Simulation summary

compound  space group  system  method  remark  result  experiment
CuIn2  Fm-3m  +1.6% [001] uniaxial strain  PET-OMat-S (machine-learned potential)  -  energy relative to the unstrained structure 0.971 meV/atom; longitudinal stress in uniaxial tension (+) or compression (−) 0.896 GPa  -
Li6WO6  R-3  -  PET-MAD-S 1.6 (machine-learned potential)  -  volume per atom 9.7 A^3/atom  -
Ni2CoMg6  P2  (001) biaxial strain, ε∥ = +2%, ε⊥ = 0  PBEsol  -  density of electronic states g(E) within roughly 0.4 eV on either side of the Fermi level 0.674 states/eV per atom; spin polarization near the Fermi level -26.43 %; largest local magnetic moment (spin contribution) 0.928 μ_B; energy relative to the unstrained structure 6.387 meV/atom; mean biaxial stress (tension positive) 2.894 GPa  -
γ-CuBr  F-43m  -  PBEsol+D3(BJ)  doubtful  speed of sound (longitudinal, polycrystalline) 3.779 km s⁻¹; transverse elastic wave velocity in the polycrystal 1.372 km s⁻¹; θD from elastic constants 168.2 K  longitudinal speed of sound = 3.33 km/s (single crystal, low temperature, resonant Brillouin scattering), Debye temperature = 207 K (300 K)
BiKO2  R-3m  -  LDA  -  volume per atom 16.5 A^3/atom  BiKO2 (C2/c): volume = 18.92 Å³/atom (diffraction)
GeS  R3m  -  GW (G0W0 from LDA)  -  calculated min. direct gap 0.468 eV  GeS (Pnma): smallest direct gap = 1.59 eV (single crystal, 295 K, photoreflectance)
YLaO3  P3m1  -3.6% (11-20) biaxial strain  PBEsol  -  orientationally averaged electronic relative permittivity εr,∞ 4.740; isotropically averaged refractive index n(λ → ∞) 2.177  -
Na3As-type Na3Sb  -  (11-20) biaxial strain, ε∥ = +2.4%, ε⊥ = 0  SevenNet-l3i5 (machine-learned potential)  without LO-TO splitting  top zone-centre optical mode 168 cm⁻¹  -
Sn2OF2  C2/m  -0.5% (001) biaxial strain  r2SCAN+rVV10  -  electron effective mass m* 0.77 m_e  -
La2BeSb2S  P-6m2  -  PBE  doubtful: the gap is so narrow that the bands may be inverted  directional harmonic mean hole mass ⟨1/mh*⟩⁻¹ 0.493 m_e  -
SnPt6Si  P4/mmm  under 1.5 GPa  SevenNet-0 (machine-learned potential)  -  volume per atom 15.8 A^3/atom  -
Ba2S3  I41md  +4.5% [001] uniaxial strain  vdW-DF-cx  -  directional harmonic mean hole mass ⟨1/mh*⟩⁻¹ 1.415 m_e; energy relative to the unstrained structure 9.722 meV/atom; longitudinal stress in uniaxial tension (+) or compression (−) 2.387 GPa  -
VScPSb  P63mc  under 10 GPa  PBE  -  ΔV/V -7.838 %  -
Ga3GdO6  Cm  -  MACE-MPA-0+D3(BJ) (machine-learned potential)  -  volume per atom 12.3 A^3/atom  -
Ta2WC3  I4/mmm  -  PET-OMat-S (machine-learned potential)  -  lowest Γ-point phonon frequency excluding acoustic modes (imaginary reported as negative) 88.85 cm⁻¹  -
ZnGe2O5  P-1  -  rigid-ion Morse (force field)  -  lowest Γ-point phonon frequency excluding acoustic modes (imaginary reported as negative) 118.0 cm⁻¹  -
Zn3Mg2O5  Imm2  -0.5% (001) biaxial strain  LDA  -  directional harmonic mean hole mass ⟨1/mh*⟩⁻¹ 1.177 m_e  -
HfSSe  -  nanosheet  PBEsol  -  calculated min. direct gap 0.932 eV  -
SnCu2Au  Pmmn  -  PBE  -  formation energy per atom -0.01 eV atom⁻¹  -
ScZr3N  Cmcm  -  PET-OMat-S (machine-learned potential)  -  lowest Γ-point phonon frequency excluding acoustic modes (imaginary reported as negative) 88.54 cm⁻¹  -
Ga2NP  P-4m2  -  LDA  -  shear modulus (VRH average) 70.60 GPa; Hill-averaged Young's modulus 178.9 GPa; second-order elastic constant C11 243.5 GPa; second-order elastic constant C12 54.28 GPa; second-order elastic constant C13 97.13 GPa  -
BeZrSi  P63/mmc  -3% (11-20) biaxial strain  HSEsol  -  calculated bandgap energy 0.00 eV  -
Al2Cu5Ni  R-3m  -  PBEsol  -  formation energy per atom -0.21 eV atom⁻¹  -
Sn2InLiO6  Pmm2  -  MACE-MPA-0+D3(BJ) (machine-learned potential)  -  volume per atom 13.9 A^3/atom  -